{"compound": "tetragonal TiPbO3", "method": "DFT (PBE)", "formation energy [eV/atom]": -2.32, "lab value": "formation enthalpy = -1194 kJ/mol (298 K, Kubaschewski's thermochemical tables)"}